DFT results

r2SCAN+SOC gives intermetallic TaTiW6 [Cmmm] an average volume per atom of 16 Å³ per atom.
BLYP gives LaZnAsO [R-3m] a CBM effective mass of 0.15 m0.
DFT-PBEsol predicts that intermetallic Ti3RhCo2 [P4/mmm] (remark: without LO-TO splitting) has an ω_max(Γ) of 274 1/cm.
DFT-PBEsol gives calcium magnesium germanide (CaMgGe) [F-43m] (remark: without LO-TO splitting) an ω_max(Γ) of 226 1/cm.
DFT-PBEsol gives K2PbI4 [C2/m] a frequency of the lowest Γ-point optical mode (negative values denote imaginary frequencies) of 35.23 1/cm, an average electronic part of the relative permittivity of 4.383 and an orientationally averaged refractive index in the long-wavelength limit of 2.094.
MACE-MPA-0 (machine-learned potential) predicts that tetragonal AgGaS2 (-4.5% biaxial strain in the (001) plane) has an average volume per atom of 22 Å³ per atom. In experiments on unstrained AgGaS2 (I-42d), the volume is 21.30 Å³/atom (diffraction).
DFT (r2SCAN) gives ordered InAs0.2Sb0.8 [I-4m2] a second-order elastic constant C44 of 29.99 GPa, a ν_VRH of 0.283, a hardness (Vickers, empirical estimate) of 3.481 GPa, a longitudinal wave velocity of the polycrystalline aggregate of 3.699 km/s, a S-wave velocity of the polycrystalline material of 2.034 km/s and a θ_D from the mean sound velocity of 208.7 K.
PET-OMat-S (machine-learned potential) predicts that TaWMo4 [Cmmm] (-3% biaxial strain in the (010) plane) has a frequency of the lowest Γ-point optical mode (negative values denote imaginary frequencies) of 136.7 1/cm.